DFT results

Q: What does r2SCAN give for Cl6 Cs2 Fr1 I3 (space group #12)?
A: The lattice constant a is 17.03 Å, the unit-cell parameter b is 6.387 Å, the c is 8.466 Å, the crystal density is 4.080 g/cm3, the average distance from each atom to its closest neighbor is 2.838 Å and the lattice angle β of the conventional cell is 106.9 degrees.

Task: estimate the HSE06 result for Hf1 Mg3 O8 Zn3 (space group #12).
Answer: calculated band gap E$_g$ 3.80 eV

Q: What does HSE06+D3(BJ) give for Ga1 In1 S3 (space group #36) (uniaxial [100] strain of -3%)?
A: The calculated smallest valence-to-conduction band gap at the same k-point is 3.120 eV, the strain energy per atom is 6.821 meV atom⁻¹ and the σ (uniaxial, tension positive) is -3.450 GPa.
Experimentally, unstrained Ga1 In1 S3 (P61) has a band gap of 2.73 eV (imaging spectroscopic ellipsometry).

Q: What does PET-MAD-S 1.6 (machine-learned potential) give for Pt1 Sc1 Sn1 (space group #186)?
A: The elastic constant C$_{44}$ is 44.30 GPa, the Poisson's ratio (Hill) is 0.331, the longitudinal wave velocity of the polycrystalline aggregate is 3.852 km/s, the polycrystalline transverse sound velocity is 1.937 km/s and the Debye temperature from elastic constants is 237.6 K.

Task: estimate the RS-DDH result for Al1 N2 Sc1 (space group #141) (at 12 GPa).
Answer: calculated band gap E$_g$ 1.86 eV

Task: estimate the r2SCAN+D3(BJ) result for Hf3 S1 Se2 Te3 (space group #156) ((0001) in-plane biaxial strain of -4.5%, no out-of-plane cell relaxation) (remark: without LO-TO splitting).
Answer: highest phonon wavenumber at q = 0 (without LO–TO splitting) 314 cm-1

Q: What does LDA give for Cd2Zn2S3Te (space group R3m)?
A: The E$_f$ is -0.60 eV per atom.

Q: What does HISS give for HfSeH2 (space group R3m)?
A: The calculated band gap E$_g$ is 1.54 eV.

Q: What does PBEsol give for Ag2 Se3 Si1 (space group #14) (uniaxial [010] strain of -2.4%)?
A: The atomic volume is 23.1 Å^3/atom.

Task: estimate the r2SCAN result for Ca1 Pb2 Sn1 Te4 (space group #123).
Answer: atomic volume 33.9 Å^3/atom

Task: estimate the optB88-vdW result for Hf2 Rh1 Zr1 (space group #123) (uniaxial [110] strain of -1.6%).
Answer: electronic density of states near the Fermi level (within about 0.2 eV) 0.927 states/eV per atom, average electron speed at the Fermi level 3.498 10⁵ m/s, strain energy per atom 1.949 meV atom⁻¹ and σ (uniaxial, tension positive) -1.957 GPa

Task: estimate the PET-MAD-S 1.6 (machine-learned potential) result for Sn2Ge2RuP4 (space group P1).
Answer: polycrystalline transverse sound velocity 3.261 km/s and Debye temperature from elastic constants 395.8 K

Q: What does BEEF-vdW give for Co1 In2 (space group #123)?
A: The E$_f$ is 0.08 eV per atom.

Q: What does WC give for As1 Bi1 Mg2 Sr1 (space group #156) (fixed CaMg$_2$AsBi cell)?
A: The calculated smallest valence-to-conduction band gap at the same k-point is 0.707 eV.

Task: estimate the TPSS result for Cr4N (space group Cmmm).
Answer: E$_f$ -0.06 eV per atom

Q: What does r2SCAN give for Ga3AlPAs3 (space group Pmm2) (+1.5% uniaxial strain along [010])?
A: The calculated smallest valence-to-conduction band gap at the same k-point is 1.336 eV.

Q: What does PBEsol give for MgWRh2 (space group P4/mmm) (+4.5% biaxial strain in the (100) plane) (remark: without LO-TO splitting)?
A: The highest phonon wavenumber at q = 0 (without LO–TO splitting) is 228 cm-1.

Task: estimate the PBEsol result for Ni1 Si1 (space group #141).
Answer: bulk resistivity × MFP, basal plane 7.382 10⁻¹⁶ Ω m² and ρ$_{0λ}$ along c 9.976 10⁻¹⁶ Ω m²

Q: What does PET-OMat-S (machine-learned potential) give for Ba1 Ca1 Mg1 (space group #107) ((110) in-plane biaxial strain of +2%, no out-of-plane cell relaxation)?
A: The strain energy per atom is 3.571 meV atom⁻¹ and the mean in-plane stress (negative in compression) is 0.674 GPa.

Task: estimate the GFN1-xTB (tight binding) result for B7 N4 P3 (space group #119).
Answer: G$_{Hill}$ 208.0 GPa, Hill Young's modulus E$_H$ 492.7 GPa, elastic constant C$_{11}$ 570.1 GPa, elastic constant C$_{12}$ 65.52 GPa and elastic constant C$_{13}$ 144.1 GPa

Q: What does HSE06 give for MgPt6Cu (space group Fm-3m)?
A: The atomic volume is 14.7 Å^3/atom.

Task: estimate the LDA result for Ga5 Mo1 Sc2 (space group #107).
Answer: calculated band gap E$_g$ 0.00 eV

Task: estimate the PBEsol result for Hg1 Mg3 S2 Te2 (space group #8) (fixed HgMn$_3$S$_2$Te$_2$ cell).
Answer: average distance from each atom to its closest neighbor 2.503 Å and average distance from the Mg site to its first coordination shell 2.493 Å

Q: What does LDA (VWN) give for Al3 Pt2 Y1 (space group #191)?
A: The electronic density of states near the Fermi level (within about 0.2 eV) is 0.413 states/eV per atom.

Q: What does r2SCAN give for C2 Si1 Ti1 (space group #156) (uniaxial [0001] strain of -1%)?
A: The calculated band gap E$_g$ is 1.24 eV.

Q: What does r2SCAN+D3(BJ) give for Br1 Cl1 Lu1 Sc1 Te2 (space group #25) ((001) biaxial strain, ε = +1.5%) (remark: without LO-TO splitting)?
A: The highest phonon wavenumber at q = 0 (without LO–TO splitting) is 268 cm-1.

Q: What does PBEsol give for rock-salt InP (-2.25% strain along [111], no Poisson relaxation)?
A: The lowest q = 0 optical phonon frequency ν$_{opt}$ (minus sign if imaginary) is 183.3 cm-1.

Task: estimate the PBEsol result for B1 Ga1 In1 P3 (space group #156) ((0001) biaxial strain, ε = +1%).
Answer: strain energy per atom 1.779 meV atom⁻¹ and mean in-plane stress (negative in compression) 1.663 GPa

Q: What does MACE-MPA-0 (machine-learned potential) give for Au1 V1 (space group #129)?
A: The atomic volume is 15.5 Å^3/atom.

Q: What does r2SCAN give for As2 La1 Li3 (space group #164)?
A: The E$_f$ is -1.19 eV per atom.

Task: estimate the HSE06 result for C2 Ti2 W1 (space group #8).
Answer: atomic volume 11.4 Å^3/atom

Q: What does PBEsol give for Br1 Fr2 I4 Li3 (space group #12)?
A: The atomic volume is 36.5 Å^3/atom.